Simulation summary

We ran AM05 on a neutral He interstitial in CsRbAuP in Ama2 (32-atom cell) and found that its theoretical largest spacing between adjacent energy levels near the Fermi level is 0.935 eV and its theoretical E<sub>LUMO</sub> − E<sub>HOMO</sub> is 0.935 eV.
When neutral O at an interstitial site (O<sub>i</sub>) in Ga<sub>6</sub>CuSr in P4/mmm (32-atom host supercell) is calculated with r²SCAN, the DOS near E<sub>F</sub> (about ±0.4 eV) is 0.214 states/eV per atom.
When a Ta-for-Sc substitution (Ta<sub>Sc</sub>) in rock-salt ScSe in Fm-3m (1-in-16 replacement) is calculated with rev-vdW-DF2 (remark: doubtful: it includes the strain energy of another functional's geometry), the substitutional energy is 3.54 eV.
We ran r²SCAN on Mo<sub>6</sub>Nb in R-3 and found that its DOS near E<sub>F</sub> (about ±0.4 eV) is 0.529 states/eV per atom.
We ran HSE06 on a (010) slab of CoAgF<sub>4</sub> in Cmmm (7.2-Å-thick slab) (remark: not the ground state) and found that its total magnetic moment per atom is 0.67 μ_B/atom.
We ran r²SCAN on a (101) slab of Co<sub>4</sub>LaCaP<sub>4</sub> in P4/mmm (10.6-Å-thick slab) and found that its DOS near E<sub>F</sub> (about ±0.2 eV) is 0.496 states/eV per atom, its spin polarisation of the electronic states near the Fermi level is 22.35 % and its highest spin moment of any atom is 0.792 μB.
When Pd<sub>5</sub>Pt in C2/m is calculated with PBEsol, the softest optical mode frequency at q = 0 (negative if unstable) is 110.8 cm^-1.
We ran LDA on an I-for-S substitution (I<sub>S</sub>) (site 2 of 3) in ZrS<sub>3</sub> in P2<sub>1</sub>/m (1-in-24 replacement) (remark: doubtful) and found that its total spin magnetic moment of the cell is 0.212 μB and its highest spin moment of any atom is 0.048 μB.
When Hf<sub>3</sub>S<sub>2</sub>SeTe<sub>3</sub> in Cm is calculated with r²SCAN+D3(BJ), the average interlayer distance d is 6.560 Å.
When a 2D form of ZnSnSSe in R3m (2-layer) is calculated with HSE06@PBE (remark: doubtful), the ionization energy is 5.67 eV.
When a (100) slab of AlNaI<sub>4</sub> in I-4 (17.8-Å-thick slab) is calculated with LDA (remark: doubtful: it includes the strain energy of another functional's geometry), the surface energy σ is 0.05 J m⁻².
We ran HSE06 on a (001) slab of Pt<sub>8</sub>W in I4/mmm (3.9-Å-thick slab) (remark: doubtful: it includes the strain energy of another functional's geometry) and found that its surface energy σ is 2.11 J m⁻².
We ran HSE06 on a neutral Sr interstitial in BaSrSiO4 in P21/m (56-atom cell) and found that its maximum atomic displacement in the host lattice is 0.763 Å.
We ran r²SCAN on the (110) surface of BaYAgSe3 in Cmcm (4.0 Å film) and found that its ionization energy is 4.78 eV.
When CoPd2Al3 in P4/mmm is calculated with HSE06, the total magnetic moment per atom is 0.22 μ_B/atom.
We ran PBEsol on Pt<sub>3</sub>Hf<sub>2</sub> in Fmmm and found that its DOS near E<sub>F</sub> (about ±0.4 eV) is 0.463 states/eV per atom.
We ran PBEsol on a neutral vacancy on the Mn sublattice (V<sub>Mn</sub>) in MnLaGe in P4/nmm (24-atom host supercell) and found that its average outward relaxation of the first-neighbor shell around the defect is -0.205 Å and its maximum atomic displacement in the host lattice is 0.320 Å.
When Hf<sub>8</sub>C<sub>3</sub>As<sub>2</sub>N<sub>3</sub> in P-3m1 is calculated with BEEF-vdW (remark: doubtful: it includes the strain energy of another functional's geometry), the enthalpy of formation is -1.20 eV atom⁻¹.
We ran r²SCAN+SOC on the (11-20) surface of Hf6CN2 in P-31m (11.1 Å film) and found that its DOS near E<sub>F</sub> (about ±0.2 eV) is 0.796 states/eV per atom.
We ran PBEsol on SnZnCoRh in F-43m and found that its total magnetic moment per atom is 0.06 μ_B/atom.
When a (110) slab of GaLiK<sub>2</sub>As<sub>2</sub> in Cmce (14.4-Å-thick slab) is calculated with optB88-vdW, the CBM depth below vacuum is 2.75 eV.
We ran PBEsol on InAuPdLa in R3m and found that its softest optical mode frequency at q = 0 (negative if unstable) is 50.31 cm^-1.
We ran HSE06 on a (001) slab of Ir<sub>4</sub>CaSi<sub>2</sub> in P4<sub>2</sub>/mnm (9.6-Å-thick slab) and found that its theoretical E<sub>g</sub> is 0.00 eV.
When VCa<sub>3</sub>N<sub>3</sub> in Cmcm is calculated with r²SCAN, the atomic volume is 15.8 Å³/atom. In experiments on VCa3N3 (Cmcm), the volume is 16.02 Å³/atom (diffraction).
We ran PET-OMat-S (machine-learned potential) on a neutral vacancy on the C sublattice (v<sub>C</sub>) (next to 6 Mo) in Ga<sub>2</sub>Mo<sub>3</sub>VC<sub>2</sub> in P3m1 (32-atom supercell, elemental reference states) and found that its E<sub>form</sub> is 0.23 eV.
When a (001) slab of GaO in P4<sub>1</sub>2<sub>1</sub>2 (9.0-Å-thick slab) is calculated with HSE06, the work function is 5.26 eV.
When a (100) slab of AuAgFr<sub>2</sub>Cl<sub>6</sub> in I4/mmm (3.6-Å-thick slab) is calculated with HSE06, the surface energy σ is 0.10 J m⁻².
We ran r²SCAN on the (001) surface of ScRu4Sn6 in I-42m (14.6 Å film) and found that its work function is 4.74 eV.
We ran PBEsol on a neutral native Y interstitial (Y<sub>i</sub>) in ZrY<sub>2</sub>O<sub>5</sub> in C2/c (32-atom supercell, elemental reference states) and found that its E<sub>form</sub> is 3.16 eV.
When Cd<sub>2</sub>Zn<sub>6</sub>SeTe<sub>7</sub> in Pmm2 is calculated with PBEsol, the optical absorption threshold at 10 per micron is 2.191 eV, the reflectivity at 589 nm is 32.68 %, the n at 589 nm is 3.631 and the n at 193 nm is 1.320.
We ran PBEsol on a (010) slab of AlPtY in Pnma (8.7-Å-thick slab) and found that its DOS near E<sub>F</sub> (about ±0.2 eV) is 0.626 states/eV per atom.
When a (101) slab of Cu<sub>4</sub>PdPt<sub>5</sub> in P4/mmm (10.8-Å-thick slab) is calculated with r²SCAN, the surface energy σ is 1.96 J m⁻².